compound, space group, system, measured, method, remark, volume per atom [Å³/atom]
NbRu₂Mo, P4mm, -, -, DFT (PBE), -, 15.7
Ba₂FeNbO₆, Amm2, +0.8% isotropic strain within the (001) plane, -, SevenNet-0 (machine-learned potential), -, 14.2
TiCu, P6̄m2, -, TiCu (P4/mmm): volume = 14.08 Å³/atom (diffraction), EAM (force field), doubtful: it relaxed to a cell whose proportions differ from the given one's by over 8%, 15.1
VNbO₄, I4̄m2, +1% isotropic strain within the (100) plane, -, DFT-LDA, -, 11.7
Mn2GaAlSn2, P4mm, -, -, DFT (PBEsol), -, 16.9
SnSb2Te4, I-4m2, -, SnSb2Te4 (R-3m): volume = 31.94 Å³/atom (diffraction), DFT (PBEsol), -, 32.6
AgAl5, C2/m, -, -, MACE-MPA-0 (machine-learned potential), -, 16.6
Zn2SeS, P-4m2, -, -, CHGNet 0.3.0 (machine-learned potential), -, 21.8
hexagonal YAlO3, P63/mmc, -, volume = 12.34 Å³/atom (diffraction), DFT (PBE), -, 12.0
HfSi₂O₆, C222, -, -, MACE-MPA-0 (machine-learned potential), -, 17.1
Ga₂Al₂GeO₈, Cm, -, -, SevenNet-l3i5 (machine-learned potential), -, 10.8
ordered Hf₀.₅Zr₀.₅Se₂, Pc, -2% isotropic strain within the (010) plane, -, PET-OMat-S (machine-learned potential), -, 22.8